{"compound": "CGeSi2", "space_group": "P3m1, no. 156", "system": "applied [11-20]–[1-100] shear of +4.5%", "method": "DFT (PBE)", "N(E) within ~0.4 eV of EF [states/eV per atom]": 0.190, "E_strained − E_unstrained [meV/atom]": 4.383, "shear stress τ [GPa]": 2.212}
{"compound": "PbRu3O8", "space_group": "C2/m", "system": "-3% uniaxial strain along [001]", "method": "DFT (PBE)", "N(E) within ~0.4 eV of EF [states/eV per atom]": 0.586, "E_strained − E_unstrained [meV/atom]": 3.031, "longitudinal stress in uniaxial tension (+) or compression (−) [GPa]": -2.724}
{"compound": "Bi2In3Sb", "space_group": "Pmm2, no. 25", "system": "+2% isotropic strain within the (001) plane", "method": "DFT (PBEsol)", "remark": "doubtful", "N(E) within ~0.4 eV of EF [states/eV per atom]": 0.340}
{"compound": "CuFeMnO4", "space_group": "Imma, no. 74", "method": "DFT (PBE)", "N(E) within ~0.4 eV of EF [states/eV per atom]": 0.622, "electron spin polarization in an energy window around EF [%]": -31.93, "max. atomic spin moment ms [μB]": 2.788}
{"compound": "Li2Fe3NbO8", "space_group": "R-3m", "method": "DFT (PBE)", "remark": "not the ground state; doubtful", "N(E) within ~0.4 eV of EF [states/eV per atom]": 0.445}
{"compound": "Hf2GeNbO8", "space_group": "Pmm2", "method": "PBE+U", "remark": "doubtful", "N(E) within ~0.4 eV of EF [states/eV per atom]": 0.202}
{"compound": "As2VY", "space_group": "P4/mmm, no. 123", "method": "DFT (PBEsol)", "N(E) within ~0.4 eV of EF [states/eV per atom]": 0.765, "max. atomic spin moment ms [μB]": 1.916}
{"compound": "Ge3HfNi6Si3", "space_group": "P-6m2, no. 187", "method": "DFT (PBEsol)", "N(E) within ~0.4 eV of EF [states/eV per atom]": 0.555}
{"compound": "CaNi5SrZn5", "space_group": "Cmm2, no. 35", "system": "+1.5% strain applied along the [100] axis", "method": "DFT (PBE)", "N(E) within ~0.4 eV of EF [states/eV per atom]": 0.586, "E_strained − E_unstrained [meV/atom]": 0.942, "longitudinal stress in uniaxial tension (+) or compression (−) [GPa]": 1.404}
{"compound": "Zr3Mo2Si3", "space_group": "P63/mcm", "method": "DFT (r2SCAN)", "N(E) within ~0.4 eV of EF [states/eV per atom]": 0.513}
{"compound": "GeSiTi", "space_group": "C2/m, no. 12", "method": "revTPSS", "N(E) within ~0.4 eV of EF [states/eV per atom]": 0.309}
{"compound": "HfO5Ti2", "space_group": "Cm, no. 8", "system": "-2.4% isotropic strain within the (001) plane", "method": "GFN1-xTB (tight binding)", "remark": "doubtful: it relaxed to a cell whose proportions differ from the given one's by over 8%", "N(E) within ~0.4 eV of EF [states/eV per atom]": 0.608, "E_strained − E_unstrained [meV/atom]": -5.141, "average in-plane stress (tensile positive) [GPa]": 0.050}
{"compound": "rhombohedral Bi", "method": "DFT-LDA", "remark": "doubtful", "N(E) within ~0.4 eV of EF [states/eV per atom]": 0.133}
{"compound": "GeSiW", "space_group": "Amm2, no. 38", "method": "LAK", "remark": "doubtful", "N(E) within ~0.4 eV of EF [states/eV per atom]": 0.118}
{"compound": "MoB2", "space_group": "P63/mmc", "system": "+1.5% uniaxial strain along [1-100]", "method": "DFT (r2SCAN)", "N(E) within ~0.4 eV of EF [states/eV per atom]": 0.271, "E_strained − E_unstrained [meV/atom]": 3.375, "longitudinal stress in uniaxial tension (+) or compression (−) [GPa]": 7.843}
{"compound": "CoFe3Ni7Pd", "space_group": "Pmm2, no. 25", "system": "+0.75% isotropic strain within the (001) plane", "method": "DFT (PBEsol)", "N(E) within ~0.4 eV of EF [states/eV per atom]": 0.836, "electron spin polarization in an energy window around EF [%]": -56.52, "max. atomic spin moment ms [μB]": 2.930, "E_strained − E_unstrained [meV/atom]": 0.967, "average in-plane stress (tensile positive) [GPa]": 1.978}
{"compound": "In2Al4N3Sb3", "space_group": "P3m1", "system": "on the lattice of Ga2Al4N3Sb3", "method": "DFT (r2SCAN)", "N(E) within ~0.4 eV of EF [states/eV per atom]": 0.255}
{"compound": "NiO2Zn", "space_group": "Cm, no. 8", "method": "DFT (PBEsol)", "N(E) within ~0.4 eV of EF [states/eV per atom]": 0.554, "max. atomic spin moment ms [μB]": 1.203}
{"compound": "pyrite-type PdSe2", "system": "-1.6% strain applied along the [110] axis", "method": "DFT (PBEsol)", "N(E) within ~0.4 eV of EF [states/eV per atom]": 0.580, "E_strained − E_unstrained [meV/atom]": 1.083, "longitudinal stress in uniaxial tension (+) or compression (−) [GPa]": -1.121}
{"compound": "ZrSi5C2Ge4", "space_group": "Cm", "method": "DFT (PBEsol)", "remark": "doubtful", "N(E) within ~0.4 eV of EF [states/eV per atom]": 0.112}
{"compound": "Co", "space_group": "Fm-3m, no. 225", "system": "↑↓↑↓ spin stacking of (111) planes", "method": "PW91", "N(E) within ~0.4 eV of EF [states/eV per atom]": 2.302, "max. atomic spin moment ms [μB]": 0.000, "experimental value": "Co (cubic close-packed (fcc), nanocrystalline, Fm-3m): ordered moment = 1.8 μB (film, 21.6 nm, for Co, 300 K, SQUID magnetometry)"}
{"compound": "Nb2S8TiV", "space_group": "Cm, no. 8", "method": "AM05", "N(E) within ~0.4 eV of EF [states/eV per atom]": 0.483, "electron spin polarization in an energy window around EF [%]": 11.33, "max. atomic spin moment ms [μB]": 0.555}
{"compound": "NbO8V3", "space_group": "Cm, no. 8", "method": "DFT (PBE)", "N(E) within ~0.4 eV of EF [states/eV per atom]": 0.415, "electron spin polarization in an energy window around EF [%]": 90.53, "max. atomic spin moment ms [μB]": 1.460}
{"compound": "Nb3O8W", "space_group": "Cmmm, no. 65", "system": "-2% isotropic strain within the (010) plane", "method": "DFT (PBEsol)", "N(E) within ~0.4 eV of EF [states/eV per atom]": 0.421, "E_strained − E_unstrained [meV/atom]": 21.07, "average in-plane stress (tensile positive) [GPa]": -14.72}
{"compound": "W2TaN3", "space_group": "Immm", "method": "DFT (PBEsol)", "N(E) within ~0.4 eV of EF [states/eV per atom]": 0.467}
{"compound": "Cd5Cu2", "space_group": "P63/mmc, no. 194", "system": "+0.75% strain applied along the [0001] axis", "method": "DFT (r2SCAN)", "N(E) within ~0.4 eV of EF [states/eV per atom]": 0.245}
{"compound": "Ge2TiZr", "space_group": "Pmma, no. 51", "method": "SCAN", "N(E) within ~0.4 eV of EF [states/eV per atom]": 0.457}
{"compound": "Pt4S4Se3Te", "space_group": "P3m1", "method": "SCAN", "N(E) within ~0.4 eV of EF [states/eV per atom]": 0.478}
{"compound": "NbO4Zr", "space_group": "P4/nbm, no. 125", "method": "DFT (PBE)", "remark": "doubtful", "N(E) within ~0.4 eV of EF [states/eV per atom]": 0.568}
{"compound": "C3Ge3Pb2Si4", "space_group": "P3m1, no. 156", "system": "keeping the Sn2Si4C3Ge3 lattice", "method": "DFT (PBE)", "N(E) within ~0.4 eV of EF [states/eV per atom]": 0.127}
{"compound": "AlC6Ta8Zr", "space_group": "P-6m2, no. 187", "method": "DFT (PBEsol)", "N(E) within ~0.4 eV of EF [states/eV per atom]": 0.387}
{"compound": "C4Ge3Si5", "space_group": "Pm, no. 6", "system": "+2.4% isotropic strain within the (100) plane", "method": "DFT (PBE)", "N(E) within ~0.4 eV of EF [states/eV per atom]": 0.175, "average in-plane stress (tensile positive) [GPa]": 4.005}